InAlN₂ (P3m1, trigonal), (11-20) facet, 10.0 Å thin film by PBE0@PBE -> calculated Eg^dir 2.625 eV; vs lab value: Al0.5In0.5N (alloy, wurtzite, P63mc): optical gap 2.56 eV (film, sputtered on sapphire, degenerate n-type 10^20-10^21 cm-3, Burstein-Moss shifted)
TaIrTe₄ (Pmn2₁, orthorhombic) by PBE+D3(BJ) -> unit-cell edge length a 3.764 angstrom, lattice parameter b 12.45 angstrom, cell length c 12.94 angstrom, crystallographic density Dx 9.684 g/cc, average nearest-neighbor distance 2.700 angstrom, avg. interlayer spacing 6.468 angstrom; vs lab value: a = 3.77 Å (layered orthorhombic Pmn2_1, on the paper's own axes)
t-HfO₂, (1 0 0) facet, 10.8 Å thin film by r²SCAN (remark: doubtful: the cells may differ in a second way, such as a distortion that only some of them made, so their differences needn't come from the stated change) -> surface energy 1.3 J/m2
Fe₂Co₃Ga (P4/mmm, tetragonal), (1 1 0) facet, 8.0 Å thin film by PBEsol -> DOS within ~0.2 eV of EF 0.617 states/eV per atom, largest local magnetic moment (spin contribution) 2.821 μ_B